r2SCAN+U gives W12In11MnO48 [#65] (remark: the magnetic order is undecided) a largest atomic magnetic moment of 3.78 μB, a μ_0M_s of 0.22 T and an E(lowest non-FM order) − E(FM) of 0.0 meV per magnetic atom. HSE06 gives FeMg2O3 [#164] (remark: the magnetic order is undecided) a largest atomic magnetic moment of 3.47 μB, a μ_0M_s of 0.81 T and an E(lowest non-FM order) − E(FM) of 21 meV per magnetic atom. r2SCAN gives Ni17Co16Lu15 [#216] a largest atomic magnetic moment of 1.77 μB, a μ_0M_s of 0.37 T, an abs(P(EF)) of 41 % and an E(lowest non-FM order) − E(FM) of 45 meV per magnetic atom. r2SCAN predicts that AmY3Ge3 [#161] (remark: the magnetic order is undecided) has a largest atomic magnetic moment of 6.29 μB, a μ_0M_s of 0.00 T, an abs(P(EF)) of 0.00 % and an E(lowest non-FM order) − E(FM) of -1 meV per magnetic atom. r2SCAN+U+rVV10 gives Cu9O10 [#2] a largest atomic magnetic moment of 0.63 μB, a μ_0M_s of 0.00 T and an E(lowest non-FM order) − E(FM) of -47 meV per magnetic atom. r2SCAN+U gives FeCs2O4 [#62] (remark: the magnetic order is undecided) a largest atomic magnetic moment of 1.43 μB, a μ_0M_s of 0.16 T and an E(lowest non-FM order) − E(FM) of 0.0 meV per magnetic atom. r2SCAN gives orthorhombic Co2P a largest atomic magnetic moment of 1.23 μB, a μ_0M_s of 0.00 T, an abs(P(EF)) of 0.00 % and an E(lowest non-FM order) − E(FM) of -29 meV per magnetic atom. r2SCAN predicts that Ti3CN [#156] (remark: the magnetic order is undecided) has a largest atomic magnetic moment of 0.30 μB, a μ_0M_s of 0.00 T, an abs(P(EF)) of 0.00 % and an E(lowest non-FM order) − E(FM) of -3 meV per magnetic atom. r2SCAN gives Ir2FeMg2 [#129] a largest atomic magnetic moment of 3.20 μB, a μ_0M_s of 0.00 T, an abs(P(EF)) of 0.00 % and an E(lowest non-FM order) − E(FM) of -4 meV per magnetic atom. r2SCAN gives SnNiZr [#62] a largest atomic magnetic moment of 0.21 μB, a μ_0M_s of 0.11 T, an abs(P(EF)) of 21 % and an E(lowest non-FM order) − E(FM) of 10 meV per magnetic atom. r2SCAN+U predicts that TaCu15Gd7LiO32 [#1] (remark: the magnetic order is undecided) has a largest atomic magnetic moment of 6.89 μB, a μ_0M_s of 0.82 T and an E(lowest non-FM order) − E(FM) of 0.0 meV per magnetic atom. r2SCAN+rVV10 predicts that HfNiF7 [#19] (remark: the magnetic order is undecided) has a largest atomic magnetic moment of 2.18 μB, a μ_0M_s of 0.33 T and an E(lowest non-FM order) − E(FM) of 0.0 meV per magnetic atom. r2SCAN predicts that FeLaB4 [#55] (remark: the magnetic order is undecided) has a largest atomic magnetic moment of 2.32 μB, a μ_0M_s of 0.00 T, an abs(P(EF)) of 0.00 % and an E(lowest non-FM order) − E(FM) of -3 meV per magnetic atom. r2SCAN+U gives Sr3NiNb2O9 [P-3c1] a largest atomic magnetic moment of 1.71 μB, a μ_0M_s of 0.00 T and an E(lowest non-FM order) − E(FM) of -2 meV per magnetic atom. r2SCAN+rVV10 gives Sr2TaO4 [I4/mmm] a largest atomic magnetic moment of 0.18 μB, a μ_0M_s of 0.00 T, an abs(P(EF)) of 0.00 % and an E(lowest non-FM order) − E(FM) of -11 meV per magnetic atom. HSE06 predicts that VMgO2 [#166] has a largest atomic magnetic moment of 2.17 μB, a μ_0M_s of 0.00 T and an E(lowest non-FM order) − E(FM) of -271 meV per magnetic atom. r2SCAN predicts that VNb3O4 [#223] has a largest atomic magnetic moment of 1.34 μB, a μ_0M_s of 0.17 T, an abs(P(EF)) of 54 % and an E(lowest non-FM order) − E(FM) of 18 meV per magnetic atom. r2SCAN+U gives FeAsO4 [#63] a largest atomic magnetic moment of 3.97 μB, a μ_0M_s of 0.00 T and an E(lowest non-FM order) − E(FM) of -27 meV per magnetic atom. In experiments on FeAsO4 (P21/c), the ordered moment is 4.01 μB (for Fe, 4.2 K, time-of-flight neutron powder diffraction). r2SCANh gives Bi16TcBa39O16 [#139] (remark: the magnetic order is undecided) a largest atomic magnetic moment of 2.49 μB and a μ_0M_s of 0.02 T. r2SCAN+U gives Fe6Mn6Mg11O32 [#155] a largest atomic magnetic moment of 4.00 μB, a μ_0M_s of 0.24 T and an E(lowest non-FM order) − E(FM) of -3 meV per magnetic atom. HSE06 gives AuCu11Sr3RbO16 [#44] (remark: the magnetic order is undecided) a largest atomic magnetic moment of 0.70 μB, a μ_0M_s of 0.03 T and an E(lowest non-FM order) − E(FM) of -81 meV per magnetic atom. r2SCAN predicts that Ni14ScSi [#123] has a largest atomic magnetic moment of 0.90 μB, a μ_0M_s of 0.50 T, an abs(P(EF)) of 70 % and an E(lowest non-FM order) − E(FM) of 5 meV per magnetic atom. r2SCAN gives Ir2FeLi [#225] a largest atomic magnetic moment of 3.20 μB, a μ_0M_s of 0.00 T, an abs(P(EF)) of 0.00 % and an E(lowest non-FM order) − E(FM) of -104 meV per magnetic atom. r2SCAN predicts that RhBa2O4 [#139] (remark: the magnetic order is undecided) has a largest atomic magnetic moment of 0.59 μB, a μ_0M_s of 0.12 T, an abs(P(EF)) of 85 % and an E(lowest non-FM order) − E(FM) of 0.0 meV per magnetic atom. r2SCAN+U gives VFeLiO4 [#95] a largest atomic magnetic moment of 3.74 μB, a μ_0M_s of 0.66 T and an E(lowest non-FM order) − E(FM) of -91 meV per magnetic atom. r2SCAN+U gives V3Sc2O6 [#62] a largest atomic magnetic moment of 2.19 μB, a μ_0M_s of 0.00 T and an E(lowest non-FM order) − E(FM) of -217.9 meV per magnetic atom. r2SCAN+U predicts that Mg8V15O32B [#1] has a largest atomic magnetic moment of 1.53 μB, a μ_0M_s of 0.00 T and an E(lowest non-FM order) − E(FM) of -22 meV per magnetic atom. PBEsol predicts that MoCr3Ge4 [R3] has a largest atomic magnetic moment of 1.02 μB, a μ_0M_s of 0.33 T, an abs(P(EF)) of 26 % and an E(lowest non-FM order) − E(FM) of 7 meV per magnetic atom. r2SCAN+U gives Mg7FeSi4O16 [P-1] (remark: the magnetic order is undecided) a largest atomic magnetic moment of 3.48 μB, a μ_0M_s of 0.16 T and an E(lowest non-FM order) − E(FM) of -1 meV per magnetic atom. r2SCAN gives UGdO4 [#141] a largest atomic magnetic moment of 6.87 μB, a μ_0M_s of 0.90 T and an E(lowest non-FM order) − E(FM) of -1 meV per magnetic atom. r2SCAN gives Al4Co2Fe [#139] a largest atomic magnetic moment of 1.49 μB, a μ_0M_s of 0.03 T and an abs(P(EF)) of 48 %. HSE06 gives post-perovskite Fe2O3 [Cmcm] a largest atomic magnetic moment of 3.97 μB, a μ_0M_s of 0.00 T and an E(lowest non-FM order) − E(FM) of -147 meV per magnetic atom. Experiment gives Fe2O3 (hematite, R-3c) an ordered moment of 4.9 μB (for Fe, bulk). Experiment gives Fe2O3 (γ) a saturation magnetisation of 0.478 T (298 K).